{"formula": "Ni2CuSn", "sg": "I4/mmm", "xc": "GGA-PBEsol", "volume [Å³ per atom]": 12.8, "experimental value": "Ni2CuSn (Fm-3m): volume = 13.05 Å³/atom (diffraction)"}
{"formula": "Fe2CoGe", "sg": "P4/mmm", "case": "(100) plane strained biaxially by -0.5%", "xc": "BEEF-vdW", "volume [Å³ per atom]": 11.9}
{"formula": "GaAl2P2Sb", "sg": "I-4m2", "case": "at 2 GPa", "xc": "GGA-PBEsol", "volume [Å³ per atom]": 22.4}
{"formula": "α-quartz GeO2", "case": "(0001) plane strained biaxially by -1.5%", "xc": "r²SCAN", "volume [Å³ per atom]": 13.3, "experimental value": "unstrained GeO2 (P3221): volume = 13.53 Å³/atom (diffraction)"}
{"formula": "TaW2B6", "sg": "R-3m", "xc": "GGA-PBEsol", "volume [Å³ per atom]": 8.8}
{"formula": "δ-Pd2Al3", "sg": "P-3m1", "xc": "GGA-PBEsol", "volume [Å³ per atom]": 15.8}
{"formula": "Ba2RuN2", "sg": "I4/mmm", "xc": "SCAN", "volume [Å³ per atom]": 22.6}
{"formula": "In4AlAs2Bi3", "sg": "Imm2", "xc": "r²SCAN", "volume [Å³ per atom]": 32.9}
{"formula": "Bi2S3", "sg": "C2/m", "xc": "optB86b-vdW", "volume [Å³ per atom]": 26.0, "experimental value": "Bi2S3 (Pnma): volume = 24.91 Å³/atom (diffraction)"}
{"formula": "γ-Si3N4", "sg": "Fd-3m", "xc": "MS0", "volume [Å³ per atom]": 8.3, "experimental value": "Si3N4 (P63/m): volume = 10.42 Å³/atom (diffraction)"}
{"formula": "TaCoNi", "sg": "Imma", "xc": "revTPSS", "volume [Å³ per atom]": 12.3}
{"formula": "Sr4Ca2P3At3", "sg": "C2/m", "xc": "GGA-PBEsol", "volume [Å³ per atom]": 33.0}
{"formula": "HfV5Sn2", "sg": "P-4m2", "xc": "r²SCAN", "volume [Å³ per atom]": 16.1}
{"formula": "Ba2PbF6", "sg": "Immm", "xc": "r²SCAN", "volume [Å³ per atom]": 18.9}
{"formula": "BeAlGaTe3Se", "sg": "P1", "xc": "B3LYP+SOC", "volume [Å³ per atom]": 28.8}
{"formula": "wurtzite CdSe", "case": "+1% [1-100] uniaxial strain", "xc": "GGA-PBEsol", "volume [Å³ per atom]": 28.2, "experimental value": "unstrained CdSe (P63mc): volume = 28.05 Å³/atom (diffraction)"}